DFT results

PBEsol predicts that Hg at the In position (site 2 of 2) in rhombohedral indium scandium gallium oxide In$_{2}$ScGaO$_{6}$ (#146) (substitution level 1/8) has a lattice constant a of 5.333 Å, a lattice constant c of 14.20 Å, a mean distance from the doped site to its 6 nearest neighbours of 2.310 Å and a change in volume per atom of 0.666 %.
PBE gives W at the Hf position in monoclinic hafnium titanium silicide HfTi$_{3}$Si$_{4}$ (#6) (substitution level 1/4) a lattice constant a of 5.053 Å, a lattice constant b of 3.674 Å, a lattice constant c of 6.587 Å, a mean distance from the doped site to its 7 nearest neighbours of 2.642 Å and a change in volume per atom of -1.514 %.
PBE gives monoclinic BiSb$_{3}$Se$_{2}$Te$_{4}$ (#8) a lattice constant a of 20.99 Å, a lattice constant b of 4.272 Å, a lattice constant c of 7.406 Å, a density of 6.259 g/cm³, a mean distance to the nearest neighbour of 2.979 Å and a β of the conventional cell of 96.92 °.
PBE gives perovskite SnBaO$_{3}$ a lattice constant a of 4.181 Å. Measurements on SnBaO3 (Pm-3m) find a = 4.116 Å (cubic perovskite).
PBEsol gives monoclinic hafnium titanium nitride HfTi$_{5}$N$_{6}$ (#12) a lattice constant a of 9.533 Å, a lattice constant b of 4.267 Å, a lattice constant c of 6.036 Å, a density of 7.154 g/cm³, a mean distance to the nearest neighbour of 2.089 Å and a β of the conventional cell of 108.4 °.
PBE gives P at the Si position (site 1 of 3) in 6H-SiC (with 16.7% phosphorus) a lattice constant a of 3.096 Å, a lattice constant c of 15.01 Å, a mean distance from the doped site to its 4 nearest neighbours of 1.857 Å and a change in volume per atom of -1.108 %.
LDA predicts that ilmenite-type NbLiO$_{3}$ has a lattice constant a of 5.148 Å, a lattice constant c of 13.86 Å, a density of 4.630 g/cm³, a mean distance to the nearest neighbour of 1.924 Å and a shortest distance between two atoms of 1.881 Å. In experiments on NbLiO3 (R-3), a = 5.212, c = 14.356 Å (powder, Powder X-ray Rietveld refinement). In experiments on NbLiO3 (R3c), the density is 4.64 g/cm³ (298 K).
PBE+D3(BJ) gives β-InSe (at a (0001) biaxial strain of -4.5%) a lattice constant a of 3.852 Å and a lattice constant c of 17.30 Å. In experiments on unstrained InSe (β, P63/mmc), a = 4, c = 16.62 Å (exfoliated flakes, X-ray diffraction).
PBEsol gives a sheet of InGaSe2 (under +2% of biaxial strain in its plane) a lattice constant a of 3.939 Å and a height between the outermost atoms of 5.018 Å.
PBEsol predicts that Mn at the Mo position in Mo$_{2}$Zr Laves phase (substitution level 1/16) has a lattice constant a of 7.500 Å, a mean distance from the doped site to its 6 nearest neighbours of 2.596 Å and a change in volume per atom of -1.295 %.
PBE+D3(BJ) predicts that hexagonal TaWS$_{2}$Se$_{2}$ (#187) has a lattice constant a of 3.283 Å and a lattice constant c of 12.41 Å.
PBEsol gives Ga substituting for Si in SiGe (Cmc21) (under +2.4% of biaxial strain in the (10-10) plane, 12.5% Ga) a lattice constant a of 4.007 Å, a lattice constant b of 6.679 Å, a lattice constant c of 6.618 Å, a mean distance from the doped site to its 4 nearest neighbours of 2.461 Å and a change in volume per atom of -0.430 %.
PBE predicts that monoclinic Ge$_{5}$SnN$_{8}$ (#6) has a lattice constant a of 8.198 Å, a lattice constant b of 3.170 Å and a lattice constant c of 8.284 Å.
PBEsol predicts that orthorhombic CsPbBr3 (Pnma) has a lattice constant a of 9.677 Å, a lattice constant b of 4.543 Å, a lattice constant c of 16.64 Å, a density of 5.263 g/cm³, a mean distance to the nearest neighbour of 3.084 Å and a shortest distance between two atoms of 2.857 Å. When it is measured, a = 8.244, b = 11.735, c = 8.198 Å (293 K, diffraction, on the paper's own axes) and the density is 4.87 g/cm³ (orthorhombic, 300 K).
LDA predicts that an isolated sheet of CuC$_{2}$N$_{2}$S$_{2}$ has a lattice constant a of 3.686 Å, a lattice constant b of 5.427 Å and a height between the outermost atoms of 3.235 Å.
PBE+D3(BJ) gives N at the S position (site 2 of 3) in trigonal Mo$_{2}$S$_{3}$Se (#156) (substitution level 1/12) a lattice constant a of 3.169 Å, a lattice constant c of 12.13 Å, a mean distance from the doped site to its 3 nearest neighbours of 2.009 Å and a change in volume per atom of -1.566 %.
r2SCAN gives Sn2GeSeTe2 (P3m1) a lattice constant a of 4.298 Å, a lattice constant c of 11.14 Å, a density of 6.002 g/cm³, a mean distance to the nearest neighbour of 2.905 Å and a shortest distance between two atoms of 2.850 Å.
PBE predicts that a (110) slab of Hf-Pd compound HfPd$_{2}$ (~10 Å thick) has a lattice constant a of 4.851 Å, a lattice constant b of 8.760 Å, a mean distance to the nearest neighbour of 2.721 Å and a height between the outermost atoms of 7.125 Å.
PBEsol gives monoclinic indium gallium antimonide InGa$_{4}$Sb$_{5}$ (#8) a lattice constant a of 14.51 Å, a lattice constant b of 4.380 Å, a lattice constant c of 10.72 Å and a β of the conventional cell of 119.5 °.
PBE predicts that θ-Al2Cu (I4/mcm) has a lattice constant a of 6.057 Å and a lattice constant c of 4.882 Å. Experiment gives it a = 6.06, c = 4.87 Å (θ).
PBE predicts that orthorhombic Ag-Cu-Al compound AgCuAl$_{2}$ (#25) has a lattice constant a of 2.897 Å, a lattice constant b of 4.244 Å and a lattice constant c of 4.997 Å.
PBE predicts that Ga at the Sn position in tetragonal titanium tin oxide TiSnO$_{4}$ (#119) (substitution level 1/5) has a lattice constant a of 3.844 Å, a lattice constant c of 10.47 Å, a mean distance from the doped site to its 6 nearest neighbours of 2.098 Å and a change in volume per atom of -1.418 %.
PBEsol gives Hf substituting for Ti in Heusler TiRu2Al (Fm-3m) (1 in 8) a lattice constant a of 6.049 Å, a mean distance from the doped site to its 8 nearest neighbours of 2.661 Å and a change in volume per atom of 1.165 %.
PBE gives N at the C position (next to 6 Nb) in trigonal niobium titanium carbide Nb$_{2}$TiC$_{3}$ (#164) (with 3.7% nitrogen) a lattice constant a of 3.138 Å, a lattice constant c of 7.667 Å, a mean distance from the doped site to its 6 nearest neighbours of 2.263 Å and a change in volume per atom of -0.147 %.